First-principles data

compound  space group  case  measured  theory  remark  result
ordered CdSn0.5Ge0.5As2  Aem2, No. 39  -  -  PET-OMat-S (machine-learned potential)  -  K0 46 GPa
diamond cubic Sn  -  -  -  PBE  -  electronic density of states near the Fermi level (within about 0.2 eV) 0.058 states/eV per atom
ordered In0.5Ga0.5S0.5Se0.5  -  freestanding sheet, in-plane strain: -0.5%, biaxial  -  PBEsol  -  hole effective mass (harmonic mean over directions) 3.008 mₑ; E_strained − E_unstrained 0.586 meV/atom; avg. in-plane σ2D (tension > 0) -0.443 N/m
Sc3GaO6  R3, No. 146  -  -  LDA  -  V/N 10.8 Å^3/atom
ordered In0.25Sc0.25Al0.5N  Cm, No. 8  -  -  PET-OMAD-S (machine-learned potential)  -  softest optical mode frequency at q = 0 (negative if unstable) 121.9 cm⁻¹
Pd3Bi2Se2  C2/m, No. 12  -  band gap 0 eV (a metal, no gap)  r2SCAN  -  calculated energy band gap 0.00 eV
ordered CdS0.1Se0.9  Cm, No. 8  under +1.5% shear between [010] and [100]  -  PBEsol  -  CBM effective mass 0.05 mₑ
W3MoO12  Pmm2  -4.5% biaxial strain in the (001) plane  -  PET-OMat-S (machine-learned potential)  -  E_strained − E_unstrained 77.59 meV/atom; average of the two in-plane principal stresses (tension taken as positive) -17.20 GPa
Ti5C2N3  R-3m, No. 166  -  -  r2SCAN  -  V/N 9.8 Å^3/atom
MoSe2  -  freestanding sheet, lattice fixed to that of MoS2  -  HSE06  -  calculated Eg^dir 2.627 eV
InSb-I  -  -  volume 33.85 Å³/atom (diffraction)  PBE+SOC  -  V/N 36.6 Å^3/atom
MgIn2SnO6  P-6m2, No. 187  -  -  PBE  -  ΔEf -1.66 eV per atom
RuCoAl2  Fm-3m, No. 225  -2.4% axial strain along [111] at fixed cross-section  -  PBE  -  average nearest-neighbor distance ⟨dNN⟩ 2.476 angstrom; shortest center-to-vertex distance in the Ru coordination polyhedron 2.490 angstrom; first-shell Ru bond distance (max.) 2.532 angstrom
CdI2-type PtSe2  -  (0001) in-plane biaxial strain of -4.5%, no out-of-plane cell relaxation  -  rev-vdW-DF2  -  electronic density of states near the Fermi level (within about 0.2 eV) 0.238 states/eV per atom; E_strained − E_unstrained 66.63 meV/atom; average of the two in-plane principal stresses (tension taken as positive) -12.31 GPa
ordered In0.25Ga0.75Se  P3m1, No. 156  -  -  PBE+D3(BJ)  -  calculated Eg^dir 0.619 eV
ordered Hf0.5Ti0.5S2  P-3m1, No. 164  +1% (0001) biaxial strain  -  HSE06  -  calculated energy band gap 1.09 eV
V2TaTiC4  P2/c, No. 13  -0.75% (100) biaxial strain  -  GFN1-xTB (tight binding)  doubtful: it relaxed to a cell whose proportions differ from the given one's by over 8%  V/N 8.2 Å^3/atom
Mo3Cr3Si2  R32, No. 155  uniaxially strained by -3% along [0001]  -  PBE  -  V/N 13.0 Å^3/atom
In2GaAlN4  R3m  -  -  PBEsol  -  hole effective mass (harmonic mean over directions) 0.187 mₑ
InGa2As3  I-4m2, No. 119  (001) in-plane biaxial strain of +1.6%, no out-of-plane cell relaxation  -  PBEsol  -  E_strained − E_unstrained 5.063 meV/atom; average of the two in-plane principal stresses (tension taken as positive) 2.115 GPa
RuCoPtNi  Pmmm  -  -  MACE-MPA-0 (machine-learned potential)  -  ΔEf 0.08 eV per atom
CrNbSe4  Cmmm, No. 65  -  -  PBEsol  doubtful  largest local magnetic moment (spin contribution) 2.452 μ_B
In2Au2O3Te3  C2, No. 5  -  -  PBEsol  -  V/N 21.3 Å^3/atom
anti-CdCl2-type Cs2O  R-3m, No. 166  (0001) in-plane biaxial strain of -3.6%, no out-of-plane cell relaxation  -  MACE-MPA-0 (machine-learned potential)  -  E_strained − E_unstrained 10.67 meV/atom; average of the two in-plane principal stresses (tension taken as positive) -1.329 GPa
HgZn4S5  R3m  +1.2% shear strain between [0001] and [11-20]  -  PET-MAD-S 1.6 (machine-learned potential)  -  E_strained − E_unstrained 0.212 meV/atom; stress in shear 0.278 GPa
Ge2Si  I-4m2  -  -  PBEsol  -  softest optical mode frequency at q = 0 (negative if unstable) 78.57 cm⁻¹
HgZnS2  P3m1  -  -  LDA  -  hole effective mass (harmonic mean over directions) 0.218 mₑ; modulus of rigidity (Hill average) 10.11 GPa; Young's modulus E in the Hill approximation 29.10 GPa; single-crystal elastic constant C11 90.27 GPa; single-crystal elastic constant C12 67.13 GPa
Ag2ClF  P4/mmm, No. 123  -  -  r2SCAN  -  mass density 6.206 g/cm3; average nearest-neighbor distance ⟨dNN⟩ 2.544 angstrom; lattice parameter a 3.769 angstrom; lattice constant c 5.089 angstrom; mean bond length between the Ag site and its 6 nearest neighbours 2.625 angstrom
layered LiCoO2  R-3m, No. 166  (11-20) in-plane biaxial strain of -1.5%, no out-of-plane cell relaxation  unstrained LiCoO2 (R-3m): highest zone-centre phonon 594 cm⁻¹ (powder, Raman mapping)  PBEsol  without LO-TO splitting  highest optical phonon frequency at Γ 604 cm⁻¹
Sr2Mn2CuO5  C2/m, No. 12  -  -  r2SCAN  -  largest local magnetic moment (spin contribution) 4.320 μ_B
Mg3CdZn2Se6  P3m1, No. 156  -  -  MACE-MPA-0 (machine-learned potential)  -  ΔEf -0.96 eV per atom
WP2  Cmc2_1, No. 36  -  volume 14.64 Å³/atom (diffraction)  PET-MAD-S 1.6 (machine-learned potential)  -  V/N 14.8 Å^3/atom